Benchmark for phenacite (Be2SiO4)

### C13
| source | value | notes |
|---|---|---|
| B3LYP | 86.1 GPa | calculated |
| rev-vdW-DF2 | 86.3 GPa | calculated |
| PBE | 84.2 GPa | calculated |
| PBEsol | 90.3 GPa | calculated |
| HSE06 | 91.7 GPa | calculated |
| AM05 | 86.4 GPa | calculated |
| r2SCAN+rVV10 | 93 GPa | calculated |
| PBE0 | 91.5 GPa | calculated |
| revPBE+D3 | 87.3 GPa | calculated |
| HSEsol | 95.9 GPa | calculated |
| LDA | 97.7 GPa | calculated |
| RPBE | 77.7 GPa | calculated |
| LAK | 88.9 GPa | calculated |
| r2SCAN | 91 GPa | calculated |
| expt. | 136 GPa | phenacite, single crystal, 298 K |

### Longitudinal speed of sound
| source | value | notes |
|---|---|---|
| r2SCAN | 10.5 km/s | calculated |
| r2SCAN, from the elastic constants | 10.53 km/s | calculated |
| expt. | 10.79 km/s | isotropic average of measured elastic constants |

### Formation energy
| source | value | notes |
|---|---|---|
| PET-OMat (a learned potential that was trained on PBE), at its own relaxed structure and not DFT's | -2.78 eV/atom | calculated |
| r2SCAN | -3.012 eV/atom | calculated |
| revTPSS | -2.802 eV/atom | calculated |
| PBE | -2.76 eV/atom | calculated |
| r2SCAN0 | -3.076 eV/atom | calculated |
| LDA | -3.121 eV/atom | calculated |
| MS2 | -2.848 eV/atom | calculated |
| vdW-DF3-opt2 | -2.96 eV/atom | calculated |
| BEEF-vdW | -2.776 eV/atom | calculated |
| r2SCAN+D3 | -3.03 eV/atom | calculated |
| PBE0 | -2.901 eV/atom | calculated |
| HSE06 | -2.897 eV/atom | calculated |
| PBEsol | -2.843 eV/atom | calculated |
| vdW-DF-cx | -2.874 eV/atom | calculated |
| expt. | -2117 kJ/mol, or -3.134 eV/atom | formation enthalpy, 298 K |
| expt. | -2144.3 kJ/mol, or -3.1749 eV/atom | formation enthalpy, 298 K |
| expt. | -2146 kJ/mol, or -3.1774 eV/atom | formation enthalpy, trigonal, 298 K |
| expt. | -2145.6 kJ/mol, or -3.1768 eV/atom | formation enthalpy, phenakite, 298.15 K |

### Lattice constant c
| source | value | notes |
|---|---|---|
| HSE06 | 8.233 Å | calculated |
| optB88-vdW | 8.299 Å | calculated |
| BLYP | 8.363 Å | calculated |
| rVV10 | 8.337 Å | calculated |
| PBE0 | 8.234 Å | calculated |
| r2SCAN | 8.241 Å | calculated |
| PBEsol | 8.25 Å | calculated |
| LDA | 8.168 Å | calculated |
| revTPSS | 8.273 Å | calculated |
| r2SCAN0 | 8.196 Å | calculated |
| HSE06+D3 | 8.189 Å | calculated |
| BEEF-vdW | 8.341 Å | calculated |
| PBE | 8.315 Å | calculated |
| r2SCAN+rVV10 | 8.229 Å | calculated |
| expt. | 8.252 Å | phenacite |
| expt. | 8.253 Å | - |

### Bulk modulus
| source | value | notes |
|---|---|---|
| HSE06 | 191 GPa | calculated |
| r2SCAN+D3 | 194 GPa | calculated |
| LDA | 194 GPa | calculated |
| PBE | 175 GPa | calculated |
| r2SCAN0 | 200 GPa | calculated |
| PET-OMat, Reuss's bound at 300 K, on a structure that the potential relaxed and DFT didn't | 169 GPa | calculated |
| PBE0 | 191 GPa | calculated |
| optB86b-vdW | 180 GPa | calculated |
| r2SCAN+D4 | 193 GPa | calculated |
| optB88-vdW | 181 GPa | calculated |
| PBEsol | 182 GPa | calculated |
| RPBE | 166 GPa | calculated |
| BEEF-vdW | 172 GPa | calculated |
| r2SCAN | 191 GPa | calculated |
| expt. | 201 GPa | phenakite, single crystal, isothermal, single-crystal XRD compression |
| expt. | 212.8 GPa | phenacite, single crystal, 298 K, adiabatic |
| expt. | 208.6 GPa | phenakite, 298 K |

### C12
| source | value | notes |
|---|---|---|
| LDA | 146 GPa | calculated |
| r2SCANh | 144 GPa | calculated |
| RPBE | 119 GPa | calculated |
| AM05 | 132 GPa | calculated |
| PBE0 | 140 GPa | calculated |
| PBEsol | 136 GPa | calculated |
| rVV10 | 130 GPa | calculated |
| HSE06 | 140 GPa | calculated |
| vdW-DF-cx | 130 GPa | calculated |
| SCAN | 140 GPa | calculated |
| r2SCAN | 140 GPa | calculated |
| r2SCAN+D3 | 144 GPa | calculated |
| optB86b-vdW | 136 GPa | calculated |
| PBE | 128 GPa | calculated |
| expt. | 148 GPa | - |

### Debye temperature
| source | value | notes |
|---|---|---|
| r2SCAN, from the elastic constants | 945 K | calculated |
| r2SCAN | 950 K | calculated |
| expt. | 933 K | single crystal, from elastic constants, mean sound speed from measured single-crystal elastic constants |

### C11
| source | value | notes |
|---|---|---|
| optB86b-vdW | 311 GPa | calculated |
| PBE | 307 GPa | calculated |
| LDA | 332 GPa | calculated |
| RPBE | 295 GPa | calculated |
| PBEsol | 314 GPa | calculated |
| r2SCANh | 341 GPa | calculated |
| r2SCAN | 334 GPa | calculated |
| PBE0 | 334 GPa | calculated |
| rVV10 | 310 GPa | calculated |
| HSE06 | 335 GPa | calculated |
| B3LYP | 330 GPa | calculated |
| revPBE+D3 | 314 GPa | calculated |
| rev-vdW-DF2 | 312 GPa | calculated |
| r2SCAN+D3 | 338 GPa | calculated |
| expt. | 341.9 GPa | phenacite, single crystal, 298 K |

### Thermal expansion at 300 K
| source | value | notes |
|---|---|---|
| r2SCAN, quasi-harmonic to first order | 3.1 10⁻⁶/K | calculated |
| fully quasi-harmonic phonons in HSE06 (with r2SCAN's k-mesh correction) | 3 10⁻⁶/K | calculated |
| r2SCAN | 3.1 10⁻⁶/K | calculated |
| first-order quasi-harmonic phonons in HSE06 (with r2SCAN's k-mesh correction) | 3 10⁻⁶/K | calculated |
| expt. | 6.4 10⁻⁶/K | phenacite |
| expt. | 6.36 10⁻⁶/K | phenacite, 298 to 1273 K |
| expt. | 6.39 10⁻⁶/K | phenacite |

### Mean speed of sound
| source | value | notes |
|---|---|---|
| r2SCAN | 6.56 km/s | calculated |
| expt. | 6.473 km/s | measured elastic constants |